formula & space group & case & theory & remark & result & experimental value \\
\hline
NbGe2 & Pnma & - & PW91 & - & N(E) within ~0.4 eV of E$_F$ 0.555 states/eV per atom & - \\
Ta3Nb3Ga4 & Amm2 & - & r²SCAN & - & N(E) within ~0.2 eV of E$_F$ 0.345 states/eV per atom & - \\
rocksalt InN & Fm-3m, cubic & - & vdW-DF2 & - & V/N 14.6 Å³ per atom & InN (P63mc): volume 15.39 Å³/atom (diffraction) \\
HfZr2N3 & C2/m & - & PBE & - & density 9.300 g cm⁻³; average nearest-neighbor distance 2.272 angstrom & - \\
ilmenite-type MnNiO3 & R-3 & +4.5% uniaxial strain along [1-100] & r²SCAN & not the ground state; doubtful & directional harmonic mean hole mass ⟨1/m$_h$*⟩⁻¹ 1.792 m_0 & - \\
ordered GaAs$_{0.2}$Sb$_{0.8}$ & Imm2, orthorhombic & - & PBE & - & lattice constant a 4.336 angstrom; unit-cell parameter b 21.66 angstrom; unit-cell parameter c 6.115 angstrom; density 5.266 g cm⁻³; average nearest-neighbor distance 2.614 angstrom & - \\
Al$_2$O$_3$ & R-3, rhombohedral & +2% uniaxial strain along [0001], other dimensions held & r²SCAN & - & electron effective mass 0.39 m_0 & - \\
cubic BaO$_3$Sn & - & - & LAK & - & calculated E$_g$ 1.66 eV & band gap 2.99 eV (cubic perovskite, single crystal, 298 K, indirect, melt-grown, undoped, optical absorption) \\
Al$_4$GeO$_8$ & C2/m, monoclinic & - & MACE-MPA-0 (machine-learned potential) & - & softest optical mode frequency at q = 0 (negative if unstable) 157.1 1/cm & - \\
ordered MgGe$_{0.5}$Si$_{0.5}$N$_2$ & Pc, monoclinic & - & LDA & - & electron effective mass 0.31 m_0 & - \\
GeSb$_2$Te$_4$ & - & two-dimensional crystal, +1% uniaxial strain along a shortest lattice vector & PBE & - & strain energy 0.567 meV atom⁻¹; σ$_{2D}$ (uniaxial, tensile positive) 0.813 N/m & - \\
AlN$_3$ScY & Cmmm, orthorhombic & - & PBE & doubtful: the gap is so narrow that the bands may be inverted & electron effective mass 0.18 m_0 & - \\
B$_4$C$_2$Fe$_3$Pr$_2$ & C2/c, monoclinic & - & PBE & - & V/N 10.9 Å³ per atom & - \\
SiGe3 & P3m1 & -1.5% biaxial strain in the (0001) plane & Tersoff (force field) & - & V/N 21.4 Å³ per atom & - \\
BiS$_9$Sb$_5$ & - & two-dimensional crystal & PBE & - & VBM depth below vacuum 5.87 eV & - \\
CoCu$_2$ & I4/mmm, tetragonal & +2% biaxial strain in the (110) plane & vdW-DF-cx & - & total magnetic moment per atom 0.52 μB/atom & - \\
Ge$_2$NiPt & Pmn2$_1$, orthorhombic & +3% uniaxial strain along [001] & PBEsol & doubtful: it includes the strain energy of another functional's geometry & strain energy 10.40 meV atom⁻¹ & - \\
MgCdZn2O4 & Amm2 & +1.5% uniaxial strain along [010] & LDA & - & electron effective mass 0.17 m_0 & - \\
Ca$_2$O$_6$Pd$_3$Sr & P2/m, monoclinic & on the lattice of SrCa2Cu3O6 & r²SCAN & - & N(E) within ~0.4 eV of E$_F$ 0.229 states/eV per atom & - \\
W4SeS7 & R3m & +1% biaxial strain in the (0001) plane, other dimensions held & PBE+D3(BJ) & - & average nearest-neighbor distance 2.425 angstrom; minimum first-shell coordination distance d$_{min}$ of W 2.414 angstrom; maximum first-shell W–neighbour separation r$_{max}$ 2.537 angstrom & - \\
Nb2AsP & Imm2 & -1% uniaxial strain along [100] & PBE & - & V/N 16.8 Å³ per atom & - \\
ordered In$_{0.25}$Ga$_{0.25}$Al$_{0.5}$Sb & Pmm2, orthorhombic & - & GW (G0W0@PBE) & - & calculated smallest valence-to-conduction band gap at the same k-point 1.137 eV & - \\
Ca$_2$FeMoSi$_2$ & P-4m2, tetragonal & - & optB88-vdW & - & N(E) within ~0.2 eV of E$_F$ 0.674 states/eV per atom; spin polarization ratio near the Fermi energy 24.35 %; largest on-site spin moment 2.054 μB & - \\
β-SeSn & - & +1% biaxial strain in the (010) plane & rev-vdW-DF2 & - & lattice constant a 4.304 angstrom; unit-cell parameter b 11.75 angstrom; unit-cell parameter c 4.321 angstrom; density 6.006 g cm⁻³; average nearest-neighbor distance 2.734 angstrom; minimum first-shell coordination distance d$_{min}$ of Se 2.734 angstrom & unstrained SeSn (orthorhombic, Pnma): density 6.19 g/cm³ \\
LaRu$_3$Si$_2$ & P6/mmm, hexagonal & -1.5% uniaxial strain along [0001] & PBE & - & lattice constant a 5.731 angstrom; unit-cell parameter c 3.555 angstrom; density 8.181 g cm⁻³; average nearest-neighbor distance 2.575 angstrom; minimum first-shell coordination distance d$_{min}$ of Si 2.429 angstrom; maximum first-shell Si–neighbour separation r$_{max}$ 2.429 angstrom & unstrained LaRu3Si2 (P6/mmm): a = 5.676, c = 3.558 Å (powder XRD at room temperature) \\
FeCl3 & - & sheet & PBE & - & electron effective mass 2.25 m_0 & - \\
Hf$_2$MoSi$_4$Zr & Pmmm, orthorhombic & - & PBE & - & N(E) within ~0.2 eV of E$_F$ 0.575 states/eV per atom & - \\
CoH$_3$Pb & Cmcm, orthorhombic & at 3 GPa & r²SCAN & - & N(E) within ~0.2 eV of E$_F$ 0.412 states/eV per atom & - \\
Cd2SSe & P3m1 & -0.75% uniaxial strain along [0001] & PBE & - & ⟨ε$_⊥$⟩ 0.232 % & - \\
CdI2 & - & sheet & PBEsol+D3 & - & softest optical mode frequency at q = 0 (negative if unstable) 58.90 1/cm & - \\
GeSb$_2$Se$_2$Te$_2$ & I-4m2, tetragonal & - & PET-OMat-S (machine-learned potential) & - & softest optical mode frequency at q = 0 (negative if unstable) -110.8 1/cm & - \\
Cd$_2$O$_6$ScV & P4/mmm, tetragonal & - & PET-OMat-S (machine-learned potential) & - & V/N 12.3 Å³ per atom & - \\